Computed values

When Ba2SnZrO6 [P4/mmm] is calculated with PBEsol, the effective mass of electrons is 0.31 mₑ. When Sn<sub>2</sub>Pb<sub>2</sub>SeTe<sub>3</sub> [P4/mmm] is calculated with MACE-MPA-0 (machine-learned potential), the bulk elastic modulus is 39 GPa. We ran HSE03 on Ba2TiSnO6 [P4/mmm] (at 4 GPa) and found that its calculated band gap is 4.00 eV. When AlBiO<sub>3</sub> [R3m] is calculated with PBEsol, the calculated direct band gap is 2.860 eV. When Ga<sub>6</sub>P<sub>4</sub>AsSb [Cm] (using the In<sub>6</sub>P<sub>4</sub>AsSb cell parameters) is calculated with PBE, the average nearest-neighbor distance is 2.584 Å and the mean bond length between the Ga site and its 4 nearest neighbours is 2.647 Å. We ran r2SCAN on NbMo<sub>2</sub>N<sub>3</sub> [P-6] (using the Ta<sub>2</sub>NbN<sub>3</sub> cell parameters) and found that its average DOS within approximately ±0.2 eV of the Fermi level is 0.802 states/eV per atom. When ZrSiO<sub>4</sub> [P4/nbm] is calculated with PBEsol, the volume is 9.7 Å³/atom. Measurements on ZrSiO4 (I41/amd) find a volume of 10.94 Å³/atom (diffraction). When Ga<sub>2</sub>Cu<sub>2</sub>Pt [R3m] is calculated with r2SCAN, the average DOS within approximately ±0.2 eV of the Fermi level is 0.400 states/eV per atom. We ran PBE on GaAgLa<sub>4</sub>O<sub>8</sub> [C2/m] and found that its effective mass of electrons is 0.54 mₑ. When Ca2BiNbO6 [Pmm2] is calculated with MACE-MPA-0 (machine-learned potential), the volume is 17.3 Å³/atom. We ran LDA on Al<sub>6</sub>Cu<sub>2</sub>AgCo [P3m1] (+1.6% [0001] uniaxial strain) and found that its average DOS within approximately ±0.2 eV of the Fermi level is 0.213 states/eV per atom. We ran PBE on AlB<sub>2</sub> [P6/mmm] and found that its frequency of the lowest Γ-point optical mode (negative values denote imaginary frequencies) is 287.5 cm-1. When ZnCdTe<sub>2</sub> [R3m] ((0001) plane strained biaxially by +2%, remaining dimensions unchanged) is calculated with HSE06@PBE, the calculated band gap is 1.23 eV. We ran PBEsol on ScInO<sub>3</sub> [R-3c] and found that its Debye temperature from elastic wave velocities is 458.9 K. When VZr<sub>2</sub>HfO<sub>8</sub> [C222] is calculated with PBEsol, the net magnetization is 0.08 μ_B/atom. When α-LiFeO2-type InLiO<sub>2</sub> ((001) biaxial strain, ε = +2.4%) is calculated with PET-OMat-S (machine-learned potential), the volume is 11.5 Å³/atom. We ran vdW-DF2 on SiO2 [P6222] (+1% uniaxial strain along [0001]) (remark: without LO-TO splitting) and found that its highest optical phonon frequency at Γ is 1123 cm-1. Measurements on unstrained SiO2 (rutile (stishovite), P42/mnm) find a highest zone-centre phonon of 967 cm⁻¹ (Raman scattering). We ran PET-MAD-S 1.6 (machine-learned potential) on ZrHfN<sub>2</sub> [P-6m2] and found that its volume is 11.8 Å³/atom. We ran PBEsol on RuAgCo [Imm2] (using the CoAgCu cell parameters) and found that its net magnetization is 0.42 μ_B/atom. When W<sub>2</sub>ZnMgO<sub>8</sub> [P2] is calculated with MACE-MPA-0 (machine-learned potential), the polycrystalline shear modulus in the Voigt-Reuss-Hill approximation is 60.25 GPa and the Hill Young's modulus E<sub>H</sub> is 156.7 GPa. We ran PET-OMat-S+D3(BJ) (machine-learned potential) on ZrHfS<sub>2</sub>Se<sub>2</sub> [Pm] and found that its volume is 23.0 Å³/atom. We ran MACE-MPA-0 (machine-learned potential) on ScBa2Cu3O7 [Pmmm] and found that its formation enthalpy is -1.89 eV atom⁻¹. When Al<sub>2</sub>Ru<sub>3</sub>Cu [P-3m1] is calculated with PET-OMat-S (machine-learned potential), the polycrystalline shear modulus in the Voigt-Reuss-Hill approximation is 89.04 GPa, the Hill Young's modulus E<sub>H</sub> is 233.1 GPa, the single-crystal elastic constant C11 is 356.1 GPa, the single-crystal elastic constant C12 is 143.4 GPa, the single-crystal elastic constant C13 is 109.2 GPa and the single-crystal elastic constant C33 is 392.1 GPa. We ran PBE on CaZnSeTe [R3m] (at 3 GPa) and found that its volume is 24.2 Å³/atom. We ran LDA on Mn<sub>2</sub>As [P4/nmm] (remark: doubtful) and found that its average DOS within approximately ±0.4 eV of the Fermi level is 1.213 states/eV per atom. We ran LDA on W<sub>2</sub>NbCN<sub>2</sub> [P-6m2] (-1.2% [0001] uniaxial strain) and found that its cell length a is 2.896 Å, its unit-cell parameter c is 8.369 Å, its D<sub>calc</sub> is 13.68 g/cm^3, its average nearest-neighbor distance is 2.170 Å, its shortest Nb nearest-neighbour distance is 2.201 Å and its longest Nb–X distance (X = first-shell neighbor) is 2.201 Å. When perovskite VLaO<sub>3</sub> [Pnma] ((001) plane strained biaxially by +1%, remaining dimensions unchanged) is calculated with PBE, the average nearest-neighbor distance is 2.103 Å, the shortest O nearest-neighbour distance is 2.022 Å and the longest O–X distance (X = first-shell neighbor) is 2.040 Å. We ran LDA on Al3As2Sb [P3m1] and found that its volume is 24.3 Å³/atom. When wurtzite InP [P6<sub>3</sub>mc] is calculated with BLYP, the volume is 28.0 Å³/atom. Measurements on InP (F-43m) find a volume of 25.41 Å³/atom (diffraction). When NiAs-type BiNi ((11-20) biaxial strain, ε = -1.6%) is calculated with PBEsol, the calculated band gap is 0.00 eV. In experiments on unstrained BiNi (B8_1, P63/mmc), the band gap is 0 eV (a metal, no gap). We ran PBEsol on RbMgInP2 [P-4m2] and found that its formation enthalpy is -0.41 eV atom⁻¹. When AuO2 [Fd-3m] is calculated with r2SCAN (remark: doubtful), the average DOS within approximately ±0.4 eV of the Fermi level is 0.854 states/eV per atom.